PtCuAl (F-43m) by PET-OMat-S (machine-learned potential) → V/N 17 Å³/atom
SnSi5 (#156) by PET-OMAD-S (machine-learned potential) → V/N 22 Å³/atom
BaAg2As2 (I4/mmm) by PBE → V/N 24 Å³/atom [measured: volume = 23.02 Å³/atom (295 K, diffraction)]
HfSnS2Se2 (#156) by PBE+D3(BJ) → V/N 24 Å³/atom
bismuth antimonide (#13) by AM05 → V/N 33 Å³/atom
ordered Mg0.375Zn0.625S (#6), +2% equibiaxial strain in (100) by PET-OMAD-S (machine-learned potential) → V/N 21 Å³/atom
hafnium carbide (#160) by PBE → V/N 16 Å³/atom
Hf2NbN3 (#164) by PET-OMat-S (machine-learned potential) → V/N 11 Å³/atom
TlGeI3 (#63) by LDA → V/N 33 Å³/atom
ordered Sn0.2Si0.8C (#44), -1% equibiaxial strain in (001) by PBEsol → V/N 11 Å³/atom
Ge4SnSiN8 (R3m), +1% biaxial strain in the (0001) plane by revPBE → V/N 11 Å³/atom
Ge2HfSiN4O2 (#1) by PBE → V/N 15 Å³/atom
B2 HfCo (Pm-3m) by MS2 (remark: not the ground state) → V/N 16 Å³/atom [measured: volume = 15.84 Å³/atom (diffraction)]
ordered SnSe0.75S1.25 (#8), +2.25% equibiaxial strain in (001) by PBE+D3(BJ) → V/N 24 Å³/atom
mercuric bromide (#137), -1% equibiaxial strain in (001) by r2SCAN+D3(BJ) → V/N 33 Å³/atom [measured: unstrained HgBr2 (Cmc21): volume = 32.73 Å³/atom (diffraction)]
Lu2InGaSe6 (#187), pressure: 1.5 GPa by PET-OMAD-S+D3(BJ) (machine-learned potential) → V/N 25 Å³/atom